[r²SCAN with spin-orbit coupling, by independent particles and with the shift to HSE06's gap] monoclinic Sr2AuO3 (space group C2/m), gap: HSE06, wavelength: 589, thickness: 500: variation of the optical absorption onset with polarisation (SOC included) = 0.95 eV, α at 589 nm with spin–orbit interaction = 0 per μm, maximum theoretical photovoltaic efficiency of a 500 nm thick absorber layer including spin-orbit coupling = 14.8 %, independent-particle electronic dielectric constant ε_∞ with SOC = 5.74
[DFT (PBEsol)] hexagonal CaInSn (space group P6_3/mmc), (10-14)-oriented surface: surface energy = 0.6 J/m^2
[r2SCAN meta-GGA] orthorhombic La2Si2O7 (space group Pnma): average volume per atom = 15 Å3/atom [expt.: La2Si2O7 (P-1): volume 13.17 Å³/atom (diffraction)]
[r²SCANh] c-In2O3: computed E_g^dir = 2.49 eV, computed band gap with SOC = 2.49 eV, theoretical density = 7.11 g cm⁻³, energy above the lowest-energy combination of other phases = -537 meV/atom [expt.: band gap 2.9 eV (bixbyite, direct), band gap 2.93 eV (single crystal, photoelectron spectroscopy), density 7.2 g/cm³]